Simulation summary

compound	space group	system	method	remark	work function φ [eV]	experimental value
SrLa	P-6m2	(11-20) surface, 5.8 Å film	GGA-PBE	-	2.60	-
RuIr	R-3m	(11-20) surface, 9.4 Å film	GGA-PBEsol	-	4.86	-
NbTa2N3	P-62m	(10-10) face, t_film = 4.5 Å	GGA-PBE	-	4.65	-
dizirconium silicide	I4/mcm	(101) face, t_film = 8.2 Å	vdW-DF-cx	-	3.01	-
PtPdGeSi	Pmn21	(100) surface, 7.2 Å film	DFT-LDA	-	4.93	-
silver	R-3m	(11-20) face, t_film = 4.3 Å	DFT-LDA	-	4.58	Ag (phase not stated): work function 4.1 eV (adjusted value, contact potential)
chromium	Im-3m	(111) face, t_film = 4.9 Å	AM05	-	3.73	Cr (Im-3m): work function 4.5 eV
ordered TaAs0.5P0.5	Imm2	(010) face, t_film = 5.1 Å	GGA-PBE	-	4.51	-
GeSi3C3Sn	P3m1	(11-20) face, t_film = 6.8 Å	PBEsol+D3	-	4.50	-
MnP-type chromium phosphide	Pnma	(100) face, t_film = 7.9 Å	GGA-PBE	doubtful	4.89	-
IrRhO4	Cmmm	(100) face, t_film = 9.6 Å	revPBE	-	6.13	-
niobium phosphide	I4_1md	(100) face, t_film = 10.0 Å	rev-vdW-DF2	-	4.87	-
WHfN2	P-6m2	(11-20) face, t_film = 7.4 Å	r2SCAN meta-GGA	-	4.34	-
Ta2TiN3	I4/mmm	(001) face, t_film = 6.5 Å	vdW-DF-cx	-	2.59	-
vanadium disilicide	-	(0001) surface slab, ca. 11 Å thick, outermost vanadium exchanged for molybdenum	DFT-LDA	doubtful	4.52	-
NiPtFe2	Pmmm	(110) face, t_film = 8.5 Å	optB88-vdW	-	4.94	-